Q: What does r2SCAN meta-GGA give for Ba5ScO6 in C2/m?
A: The line resistivity at 8 nm linewidth and 300 K (square cross-section, r2SCAN with any spin-orbit coupling correction) is 94.6 μΩ-cm, the Drude transport lifetime τtr at T = 300 K is 11.8 fs, the phonon contribution to the resistivity at 77 K from Ziman's formula with the r2SCAN functional and any spin-orbit coupling (SOC) correction is 9.66 μΩ-cm, the plasma energy ħω_p (r2SCAN) is 2.50 eV, the (1/ρ)(dρ/dT) of the phonon-limited resistivity at 300 K in r2SCAN with any SOC correction is 0.377 % per K and the ρ_max/ρ_min over directions (r2SCAN, SOC-corrected where applicable) is 2.54.

Q: What does r²SCAN, intrinsic part, bands filled at 300 K give for 1T-titanium disulphide?
A: The collinear spin Hall conductivity from r2SCAN with spins parallel to the spin current is 6 ħ/e S/cm and the spin Hall conductivity (r2SCAN) is 5 ħ/e S/cm.

Q: What does perturbation theory (r²SCAN) give for rhombohedral Bi2SSe2 in R-3m?
A: The ε∞ used in AMSET is 13.7.

Q: What does HSE06 hybrid DFT give for monoclinic O6Pb2SbY in C2/c?
A: The calculated smallest direct gap is 4.03 eV, the calculated electronic band gap Eg with SOC included is 3.76 eV, the theoretical density is 8.28 g/cc and the energy relative to the most stable decomposition products is 27 meV/atom.

Task: estimate the r²SCAN, with independent particles result for tetragonal ZrPd6Cu intermetallic in P4/mmm.
Answer: optical constant k of the film at 193 nm 1.80 and index of refraction of the film at 193 nm 1.24

Task: estimate the r²SCAN+rVV10 result for rhombohedral ordered MgTe0.25Se0.75 in R3m.
Answer: maximum directional lattice thermal conductivity at 300 K from the Boltzmann transport equation with r2SCAN 13.27 W/(m K)

Q: What does evGW0 from r²SCAN give for monoclinic Ag2GeHgS3Se in Cm?
A: The smallest direct gap from eigenvalue self-consistent GW0 is 1.21 eV.

Task: estimate the an optimally tuned hybrid with spin-orbit coupling result for La4O4Se3 in Amm2.
Answer: calculated energy gap 2.52 eV
Measurements on it find an optical gap of 1.9 eV (roughly, at an unstated temperature, by diffuse reflectance).

Task: estimate the r2SCAN meta-GGA result for a (010)-oriented surface of orthorhombic cobalt nickel germanide Co2NiGe2 in Pmma.
Answer: surface energy σ 1.74 J/m²

Q: What does Eliashberg theory (on r²SCAN's linear response, with PBEsol's spin-orbit correction) give for cubic magnesium nickel antimonide MgNi2Sb in Fm-3m?
A: The intrinsic coherence length ξ0 (r²SCAN, SOC-corrected where applicable) is 410 nm, the λ⟨ω²⟩ (r2SCAN, with any SOC correction) is 83 meV² and the r2SCAN logarithmically averaged phonon energy ħω_log, with the spin-orbit coupling correction if any is 9.5 meV.

Task: estimate the G₀W₀@r²SCAN result for rhombohedral Sr2Rh3Zn intermetallic in R-3m.
Answer: excited-electron lifetime at 2 eV from one-shot GW 6.3 fs, G0W0 electron inelastic mean free path at 2 eV 3.4 nm, G0W0 electron inelastic mean free path at 5 eV 0.8 nm, τh at 2 eV (G₀W₀) 2.1 fs and G0W0 hole inelastic mean free path at 2 eV 0.47 nm

Q: What does r2SCAN meta-GGA give for rhombohedral yttrium zirconium nitride YZr3N4 in R-3m?
A: The atomic volume is 12.6 Å^3/atom.

Q: What does r²SCANh give for rhombohedral lutetium copper oxide LuCuO2 in R-3m?
A: The magnetization M is 0.00 μ_B/atom.

Q: What does Boltzmann equation in PET-MAD, on a structure that the potential relaxed and DFT didn't give for CoSb3 in Im-3 (temperature: 300)?
A: The average lattice thermal conductivity at 300 K from the Boltzmann transport equation with a machine-learned potential is 11.39 W/(m K), the κL along the highest-κL direction (BTE, MLIP, 300 K) is 11.39 W/(m K), the lattice thermal conductivity along the least conductive direction at 300 K (BTE, machine-learned potential) is 11.39 W/(m K), the κL,max/κL,min at 300 K (MLIP, BTE) is 1.00, the orientation-averaged phonon thermal conductivity at 300 K excluding phonon-isotope scattering (BTE with MLIP force constants) is 11.49 W/(m K) and the average phonon linewidth as a percentage of frequency at 300 K from a BTE calculation with a machine learning potential (MLP) is 0.43 %.
In experiments on it, the thermal conductivity is 10 W/(m K) (skutterudite).

Q: What does r2SCAN meta-GGA give for Heusler Ru2MnGa in Fm-3m?
A: The atomic volume is 13.2 Å^3/atom.

Task: estimate the HSEsol result for tetragonal ordered Mg0.5Cd0.5S in I-42d.
Answer: E_f -1.16 eV atom⁻¹

Task: estimate the Boltzmann equation in PET-MAD, on a structure that the potential relaxed and DFT didn't result for rhombohedral B2O6SrTi in R-3 (temperature: 300).
Answer: average lattice thermal conductivity at 300 K from the Boltzmann transport equation with a machine-learned potential 4.49 W/(m K), κL along the highest-κL direction (BTE, MLIP, 300 K) 5.02 W/(m K), lattice thermal conductivity along the least conductive direction at 300 K (BTE, machine-learned potential) 3.42 W/(m K), κL,max/κL,min at 300 K (MLIP, BTE) 1.47, orientation-averaged phonon thermal conductivity at 300 K excluding phonon-isotope scattering (BTE with MLIP force constants) 4.53 W/(m K) and average phonon linewidth as a percentage of frequency at 300 K from a BTE calculation with a machine learning potential (MLP) 2.57 %

Q: What does HSE06 hybrid DFT give for monoclinic Ag2In2Se3Te in C2?
A: The calculated energy gap is 0.94 eV.

Task: estimate the HSE06 hybrid DFT result for AgMg2InSe4 in Pmn21.
Answer: calculated energy gap 2.26 eV

Task: estimate the r²SCAN+DMFT at 600 K with a fixed double counting, paramagnetic, with an assumed rate for phonons result for hexagonal neodymium iron phosphide Nd2Fe12P7 in P-6.
Answer: DMFT resistivity at 600 K 257 μΩ-cm

Task: estimate the r²SCAN, with independent particles result for YPdSi in Pmmn.
Answer: optical constant k of the film at 248 nm 2.12 and index of refraction of the film at 248 nm 2.18

Task: estimate the G₀W₀@r²SCAN result for 1T-germanium(II) iodide (start: r²SCAN).
Answer: smallest direct quasiparticle gap from G0W0 on top of r2SCAN 2.77 eV and G₀W₀/r²SCAN gap difference Eg(direct) − Eg(fundamental) 0.00 eV
As measured, it has a band gap of 2.59 eV (optical measurement).

Q: What does HSE06 hybrid DFT give for delafossite copper indium oxide?
A: The calculated energy gap is 1.69 eV.

Q: What does r²SCAN, from the optical spectrum give for In2Sb2Te5 in P-3m1?
A: The ωp,intra is 3.40 eV.